{"formula": "RhTeI", "sg": "C2/m", "xc": "r²SCAN+D4", "formation energy [eV/atom]": -0.42}
{"formula": "Y3AlO6", "sg": "R-3", "xc": "r²SCANh", "formation energy [eV/atom]": -3.72}
{"formula": "Cr3MoO8", "sg": "P2", "xc": "r²SCAN+U", "formation energy [eV/atom]": -2.12}
{"formula": "ZrW2", "sg": "Fd-3m", "xc": "DFT (r2SCAN)", "formation energy [eV/atom]": -0.14}
{"formula": "Mg2Cr(PO4)2", "sg": "P2_1/c", "xc": "r²SCAN+U", "formation energy [eV/atom]": -2.71}
{"formula": "Cu2B2S3", "sg": "C2/m", "xc": "DFT (r2SCAN)", "formation energy [eV/atom]": -0.33}
{"formula": "BaZn2P2", "sg": "P-3m1", "xc": "DFT-PBE", "formation energy [eV/atom]": -0.68}
{"formula": "CoVO3", "sg": "Cmcm", "xc": "DFT (r2SCAN)", "formation energy [eV/atom]": -2.01}
{"formula": "MnBO3", "sg": "R-3", "xc": "DFT (r2SCAN)", "formation energy [eV/atom]": -2.31}
{"formula": "Na2In2SiS6", "sg": "I-42d", "xc": "r²SCAN+rVV10", "formation energy [eV/atom]": -0.97}
{"formula": "GeTcO4", "sg": "Cmcm", "xc": "DFT (r2SCAN)", "formation energy [eV/atom]": -1.57}
{"formula": "SrMnTc2O6", "sg": "Imm2", "xc": "r²SCAN+U", "formation energy [eV/atom]": -2.14}
{"formula": "Y4Pd3", "sg": "C2/m", "xc": "DFT (r2SCAN)", "formation energy [eV/atom]": -0.80}
{"formula": "gamma-AlO(OH)", "sg": "Cmc2_1", "xc": "r²SCAN+rVV10", "formation energy [eV/atom]": -2.54, "expt.": "formation enthalpy = -995.3 kJ/mol (powder, high-temperature oxide-melt calorimetry)"}
{"formula": "RbSb", "sg": "P2_12_12_1", "xc": "HSEsol", "formation energy [eV/atom]": -0.49, "expt.": "formation enthalpy = -100 kJ/mol (298.15 K, National Bureau of Standards selected value)"}
{"formula": "Ba3Ho4O9", "sg": "R3", "xc": "hybrid DFT (HSE06)", "formation energy [eV/atom]": -3.31}
{"formula": "LuFe12", "sg": "I4/mmm", "xc": "DFT (r2SCAN)", "formation energy [eV/atom]": 0.01}
{"formula": "LaLuO3", "sg": "R-3c", "xc": "DFT-PBE", "formation energy [eV/atom]": -3.41}
{"formula": "CrReO5", "sg": "P4/n", "xc": "DFT (r2SCAN)", "formation energy [eV/atom]": -1.77}
{"formula": "Ca2MgP2", "sg": "Pmc2_1", "xc": "hybrid DFT (HSE06)", "formation energy [eV/atom]": -1.07}
{"formula": "RbLiMnTe2", "sg": "I-4m2", "xc": "r²SCAN+rVV10", "formation energy [eV/atom]": -1.06}
{"formula": "Zr5Pb2C3", "sg": "R-3m", "xc": "DFT (r2SCAN)", "formation energy [eV/atom]": -0.86}
{"formula": "K2AuP", "sg": "Cmcm", "xc": "r²SCAN+rVV10", "formation energy [eV/atom]": -0.58}
{"formula": "Tl2PbBr6", "sg": "Fm-3m", "xc": "HSEsol", "formation energy [eV/atom]": -0.67}
{"formula": "K13Fe4O17", "sg": "P-1", "xc": "r²SCAN+U", "formation energy [eV/atom]": -1.44}
{"formula": "SrVHO2", "sg": "P4/mmm", "xc": "DFT (r2SCAN)", "formation energy [eV/atom]": -2.28}
{"formula": "RuP4", "sg": "C222_1", "xc": "r²SCAN+rVV10", "formation energy [eV/atom]": -0.50}
{"formula": "HfAuAl", "sg": "P6_3mc", "case": "without spin polarization", "xc": "DFT (r2SCAN)", "formation energy [eV/atom]": -0.62}
{"formula": "NaCrW2O8", "sg": "P2/c", "xc": "r²SCAN+U", "formation energy [eV/atom]": -2.28}
{"formula": "Lu2MgZrO6", "sg": "P2_1/c", "xc": "hybrid DFT (HSE06)", "formation energy [eV/atom]": -3.42}
{"formula": "CaY2ZrO6", "sg": "Ibca", "xc": "DFT (r2SCAN)", "formation energy [eV/atom]": -3.71}
{"formula": "Y3Sc3CoPd2", "sg": "P-62m", "xc": "DFT-PBE", "formation energy [eV/atom]": -0.50}